Benchmark for TlS (I4/mcm)

Electron mass: calculated: DFT (PBE) 0.35 m_e | lab: 0.07 m_e (tetragonal)
Band gap: calculated: DFT (PBE) 0.70 eV | lab: 0.9 eV
Volume: calculated: DFT (PBE) 27.88 Å³/atom | lab: 25.76 Å³/atom (diffraction)